First-principles data

PW91 predicts that In2NSb [P-4m2] (remark: doubtful) has a DOS within ~0.2 eV of EF of 0.430 states/eV per atom and an avg. Fermi velocity vF of 5.085 10⁵ m/s.
LAK predicts that A15 GaMo3 has a DOS within ~0.2 eV of EF of 0.427 states/eV per atom.
DFT (LDA) gives Sn2Ag3Cu3 [Pmm2] (+2% (001) biaxial strain, out-of-plane dimension fixed) a DOS within ~0.2 eV of EF of 0.270 states/eV per atom.
DFT (LDA) gives CdRuPBi [R3m] a DOS within ~0.2 eV of EF of 0.597 states/eV per atom and an avg. Fermi velocity vF of 4.677 10⁵ m/s.
DFT-PBEsol predicts that Pt6GeSi2 [P31m] (P = 4 GPa) has a DOS within ~0.2 eV of EF of 0.178 states/eV per atom.
DFT-PBE predicts that Ni3Fe [Pmmn] has a DOS within ~0.2 eV of EF of 0.846 states/eV per atom, an electron spin polarization in an energy window around EF of -62.58 % and a maximum spin magnetic moment on a single atom of 2.713 μ_B. Experiment gives Ni3Fe (Pm-3m) an ordered moment of 2.75 μB (for Fe, neutron diffraction).
r²SCAN+rVV10 gives TiCrSr2O6 [Fm-3m] a DOS within ~0.2 eV of EF of 0.365 states/eV per atom, an electron spin polarization in an energy window around EF of 100 % and a maximum spin magnetic moment on a single atom of 2.044 μ_B.
WC predicts that Sn2Ag3Co3 [R3m] (in the ferromagnetic phase) has a DOS within ~0.2 eV of EF of 0.867 states/eV per atom, an electron spin polarization in an energy window around EF of -52.69 % and a maximum spin magnetic moment on a single atom of 1.741 μ_B.
DFT-PBE gives face-centered cubic titanium a DOS within ~0.2 eV of EF of 1.722 states/eV per atom, an avg. Fermi velocity vF of 3.371 10⁵ m/s, a GH of 31.22 GPa, a Hill-averaged Young's modulus of 85.35 GPa, an elastic tensor component C11 of 121.3 GPa and an elastic tensor component C12 of 99.37 GPa. In experiments on Ti (P63/mmc), the shear modulus is 43.8 GPa (293 K). In experiments on Ti (hcp, P63/mmc), the Young's modulus is 110 GPa.
DFT (r2SCAN) predicts that SnGe [Pmm2] (ε = -3% along [010], all other strain components zero) (remark: doubtful) has a DOS within ~0.2 eV of EF of 0.063 states/eV per atom.
DFT-PBE predicts that Ga3AlN2Sb2 [Cm] has a DOS within ~0.2 eV of EF of 0.205 states/eV per atom.
optB88-vdW gives Fe2PtNi [P2/m] a DOS within ~0.2 eV of EF of 0.903 states/eV per atom, an avg. Fermi velocity vF of 3.079 10⁵ m/s, an electron spin polarization in an energy window around EF of -55.16 % and a maximum spin magnetic moment on a single atom of 2.765 μ_B.
DFT (r2SCAN) predicts that SrTi2ZrO6 [P4/mmm] (at 12 GPa) has a DOS within ~0.2 eV of EF of 0.460 states/eV per atom.
DFT (LDA) predicts that Ge2Ga2S5 [P-3m1] has a DOS within ~0.2 eV of EF of 0.129 states/eV per atom.
DFT-PBE gives ZrRuN2 [P-6m2] a DOS within ~0.2 eV of EF of 0.724 states/eV per atom, an unscreened plasma energy averaged over polarisation directions of 3.783 eV, an intraband plasma frequency ωp (E ∥ ab) of 4.379 eV, a c-axis Drude plasma frequency of 2.140 eV, an orientationally averaged ρλ figure of merit of 11.20 10⁻¹⁶ Ω m² and a (ρλ)_ab of 8.464 10⁻¹⁶ Ω m².
PBE+D3(BJ) gives GeSSe [P-3m1] (biaxial ε∥ = -0.75%, (0001) plane) a DOS within ~0.2 eV of EF of 0.207 states/eV per atom, a ΔE vs. the undeformed cell of 1.385 meV atom⁻¹ and a mean in-plane normal stress in the tension-positive convention of -1.272 GPa.
LDA (VWN) predicts that InBNSb [P3m1] (+2.4% biaxial strain in the (0001) plane) has a DOS within ~0.2 eV of EF of 0.144 states/eV per atom.
DFT (LDA) gives Fe3Sn [Pm-3m] a DOS within ~0.2 eV of EF of 0.826 states/eV per atom, an avg. Fermi velocity vF of 2.894 10⁵ m/s, an electron spin polarization in an energy window around EF of -29.78 % and a maximum spin magnetic moment on a single atom of 2.358 μ_B. Measurements on Fe3Sn (P63/mmc) find an ordered moment of 2.2 μB (for Fe, saturation magnetisation).
DFT-PBE predicts that NiFe7 [P4/mmm] (+1.5% [110]/[001] shear strain) has a DOS within ~0.2 eV of EF of 1.097 states/eV per atom, an electron spin polarization in an energy window around EF of -17.59 %, a maximum spin magnetic moment on a single atom of 2.685 μ_B, a ΔE vs. the undeformed cell of 0.637 meV atom⁻¹ and a tangential stress of 1.264 GPa.
DFT-PBE predicts that Ge2In2STe4 [Cm] has a DOS within ~0.2 eV of EF of 0.297 states/eV per atom.
DFT-PBE predicts that Ru4SiGe [P-6m2] has a DOS within ~0.2 eV of EF of 1.357 states/eV per atom, an electron spin polarization in an energy window around EF of -18.28 % and a maximum spin magnetic moment on a single atom of 0.342 μ_B.
WC gives RuCuAg [I4mm] (+1% biaxial strain in the (110) plane) a DOS within ~0.2 eV of EF of 0.884 states/eV per atom and an avg. Fermi velocity vF of 3.954 10⁵ m/s.
DFT-PBE gives Mo2Hf2C3 [R3m] (biaxial ε∥ = +1%, (11-20) plane) a DOS within ~0.2 eV of EF of 0.581 states/eV per atom, a ΔE vs. the undeformed cell of 3.122 meV atom⁻¹ and a mean in-plane normal stress in the tension-positive convention of 3.935 GPa.
DFT-PBE gives WAg [Cmmm] a DOS within ~0.2 eV of EF of 0.665 states/eV per atom and an avg. Fermi velocity vF of 5.794 10⁵ m/s.
DFT (r2SCAN) gives NbSiAs [P4/nmm] a DOS within ~0.2 eV of EF of 0.184 states/eV per atom.
DFT (LDA) gives RbC8 (rubidium graphite) [P6/mmm] a DOS within ~0.2 eV of EF of 0.235 states/eV per atom.
DFT (LDA) gives Pt3TeSe5 [P3m1] (+1.6% biaxial strain in the (0001) plane) (remark: doubtful) a DOS within ~0.2 eV of EF of 0.364 states/eV per atom.
DFT (LDA) predicts that Al3Cd5 [Amm2] has a DOS within ~0.2 eV of EF of 0.365 states/eV per atom.
DFT-PBEsol gives tetragonal chromium monoboride [I41/amd] (ε_[100] = -1%, uniaxial) a DOS within ~0.2 eV of EF of 0.514 states/eV per atom and a ΔE vs. the undeformed cell of 1.355 meV atom⁻¹.
LDA (VWN) gives PdMg [Pm-3m] (in the MgAu lattice) (remark: doubtful) a DOS within ~0.2 eV of EF of 0.424 states/eV per atom and an avg. Fermi velocity vF of 6.555 10⁵ m/s.
DFT (r2SCAN) gives TiZrCr2N4 [Pmm2] (remark: doubtful) a DOS within ~0.2 eV of EF of 0.253 states/eV per atom, an electron spin polarization in an energy window around EF of -48.90 % and a maximum spin magnetic moment on a single atom of 2.587 μ_B.
DFT-PBEsol predicts that NiMnBa2O6 [P4/mmm] (ε_[110] = -0.5%, uniaxial) has a DOS within ~0.2 eV of EF of 0.974 states/eV per atom, an electron spin polarization in an energy window around EF of 3.21 % and a maximum spin magnetic moment on a single atom of 2.312 μ_B.